HISS gives SnCoFeCr (F-43m) a magnetic moment of 2.2 μB/atom. LDA gives orthorhombic GeS (Pnma) (remark: doubtful: it relaxed to a cell whose proportions differ from the given one's by over 8%) a volume of 19 Å³/atom. Experiment gives it a volume of 20.54 Å³/atom (diffraction). LDA gives AlNiCoTi (F-43m) a magnetic moment of 0.0 μB/atom. HSE predicts that Li2CdSiSe4 (I-4) has a theoretical smallest direct gap of 3.509 eV.